Computed values

B4PN3 [No. 215] by PET-MAD-S 1.6 (machine-learned potential) → volume 7.4 Å³ per atom
AgAuCu2In8 [P422] by GGA-PBEsol → volume 20.3 Å³ per atom
cubic perovskite SrNbO3 [No. 221] by r2SCAN meta-GGA → volume 13.2 Å³ per atom; vs experiment: SrNbO3 (Pnma): volume 13.07 Å³/atom (diffraction)
Ga2AlAs3 [No. 44] by GGA-PBE → volume 23.9 Å³ per atom
CaCu5-type SrCu5 [P6/mmm] by GGA-PBEsol → volume 15.3 Å³ per atom; vs experiment: volume 16.21 Å³/atom (diffraction)
MgCoNi2C [P4/mmm] by PET-OMat-S (machine-learned potential) → volume 10.9 Å³ per atom
CdCl2 [No. 166] by MACE-MPA-0+D3(BJ) (machine-learned potential) → volume 24.7 Å³ per atom; vs experiment: volume 24.94 Å³/atom (diffraction)
anatase (TiO2) by MACE-MPA-0+D3(BJ) (machine-learned potential) → volume 11.6 Å³ per atom; vs experiment: volume 11.36 Å³/atom (diffraction)
ordered In0.25Ga0.75As [No. 8] by GGA-PBE → volume 25.2 Å³ per atom
ordered Sn0.5Ge0.5S2 [No. 88] by DFT-LDA → volume 22.5 Å³ per atom
CaMg3F8 [No. 221] by r2SCAN meta-GGA → volume 10.8 Å³ per atom
NbMoSe4 [Pmma] by r2SCAN+D3(BJ)-ATM → volume 21.5 Å³ per atom
Na3As-type Rb3Sb by GGA-PBEsol → volume 47.6 Å³ per atom
LiAg [No. 166] by GGA-PBE → volume 16.0 Å³ per atom; vs experiment: LiAg (Pm-3m): volume 15.90 Å³/atom (diffraction)
Ta4Nb2CN5 [No. 6] by PET-OMat-S (machine-learned potential) → volume 11.7 Å³ per atom
KRbSn2O3 [No. 166] by DFT-LDA → volume 20.8 Å³ per atom
ordered ZnS0.5Se0.5 [No. 160] by CHGNet 0.3.0 (machine-learned potential) → volume 21.8 Å³ per atom
WMoSi4 [Cmme] by GGA-PBEsol → volume 13.3 Å³ per atom
beta-W-type Nb3In by TPSS → volume 18.7 Å³ per atom; vs experiment: volume 18.64 Å³/atom (diffraction)
AlInGa8Sb10 [No. 6] by GGA-PBEsol → volume 29.3 Å³ per atom
Zr3CN2 [No. 71] by SevenNet-0 (machine-learned potential) → volume 12.6 Å³ per atom
hcp Ag [P63/mmc] by SevenNet-0 (machine-learned potential) → volume 18.1 Å³ per atom; vs experiment: volume 17.81 Å³/atom (diffraction)
ordered In0.5Ga0.5S [No. 160] by PBE+D3(BJ) → volume 23.7 Å³ per atom
Ti2PdZn [No. 99] by PET-OMat-S (machine-learned potential) → volume 15.7 Å³ per atom